GaScO3 [C2/m, #12], -2.4% (010) biaxial strain; PBE; atomic volume 12 Å^3/atom
wurtzite AlN [P63mc], -0.8% biaxial strain in the (0001) plane; PW91; computed minimum vertical band gap 4.541 eV; vs measured: unstrained AlN (2H, P63mc): band gap 6.2 eV (direct)
Na2Si2O5 [Ccc2, #37], +1% (001) biaxial strain; HSE06@PBE; computed bandgap energy 6.2 eV
Zn2SbBr [P3m1]; PBE+D3(BJ); unit-cell parameter a 4.399 Å; unit-cell edge length c 6.868 Å; density 4.796 g/cm³; average nearest-neighbor distance 2.604 Å; smallest first-neighbour distance of bromine 2.767 Å; distance from Br to its farthest first-shell neighbor 2.924 Å
ordered AlAs0.5Sb0.5 [R3m, #160]; PBEsol+D3(BJ) (remark: without LO-TO splitting); highest phonon wavenumber at q = 0 (without LO–TO splitting) 372 cm^-1
InLaSb [I41md, #109]; PBE; atomic volume 32 Å^3/atom
Zn3Mn2Eu2Sb [Cmcm, #63]; PBE+U; highest spin magnetic moment among all atomic sites 6.760 μ_B
ScInCu2O4 [P-3m1, #164]; PW91; conduction-band effective mass 0.48 m₀
Ni3Pt2Fe3 [Pmmm, #47], (010)-plane biaxial strain: +1%, cell clamped out of plane; PBEsol; density of states N(E) averaged over approximately EF ± 0.2 eV 0.711 states/eV per atom; degree of spin polarisation around EF -45.44 %; highest spin magnetic moment among all atomic sites 2.881 μ_B; strain energy 3.437 meV/atom; mean in-plane stress (negative in compression) 4.608 GPa
hexagonal La2O3, -2% (0001) biaxial strain; PBEsol; atomic volume 16 Å^3/atom; vs measured: unstrained La2O3 (Ia-3): volume 18.62 Å³/atom (diffraction)
CuAgAs2S2 [Pmn21, #31], -1% [100] uniaxial strain; PBE+D3(BJ); computed bandgap energy 0.0 eV
BeNaAs [F-43m, #216]; PET-MAD-S 1.6 (machine-learned potential); formation enthalpy -0.2 eV/atom
rock-salt HfN [Fm-3m]; optB88-vdW (remark: without LO-TO splitting); highest phonon wavenumber at q = 0 (without LO–TO splitting) 491 cm^-1
ordered Ta0.5Nb0.5Ru [P4mm, #99], (110)-plane biaxial strain: +4.5%, cell clamped out of plane; PBEsol; density of states N(E) averaged over approximately EF ± 0.4 eV 0.826 states/eV per atom; strain energy 94.25 meV/atom; mean in-plane stress (negative in compression) 19.37 GPa
ZrS2 [P63/mmc, #194]; MACE-MPA-0 (machine-learned potential) (remark: doubtful: it includes the strain energy of another functional's geometry); total energy with respect to the Fm-3m structure -102.0 meV/atom
BiLuAl2O6 [I-42m], at 4 GPa; LAK; conduction-band effective mass 0.33 m₀
LuLaO3 [C2/m, #12], -1% [100] uniaxial strain; r2SCAN; atomic volume 15 Å^3/atom
ordered Mg0.5Zn0.5O [P-3m1, #164]; PBEsol+D3; atomic volume 9 Å^3/atom
Sr2LaTaP4 [C2/m]; MACE-MPA-0 (machine-learned potential); frequency of the lowest Γ-point optical mode (negative values denote imaginary frequencies) -61.72 cm^-1
4H-GeC, +1% (0001) biaxial strain; HSE06; computed bandgap energy 3.1 eV
CuLiCl2 [R-3m, #166], pressurized to 3 GPa; r2SCAN; computed minimum vertical band gap 3.017 eV
Ni3PtCo3Fe [Pmm2, #25], +1.2% [010] uniaxial strain; EAM (force field); strain energy 1.246 meV/atom; uniaxial stress σ (positive in tension) 2.925 GPa
CoGe [Pm-3m]; PBEsol (remark: without LO-TO splitting); highest phonon wavenumber at q = 0 (without LO–TO splitting) 179 cm^-1
Ni2CoFe3 [C2/m, #12]; SevenNet-0 (machine-learned potential); frequency of the lowest Γ-point optical mode (negative values denote imaginary frequencies) 68.01 cm^-1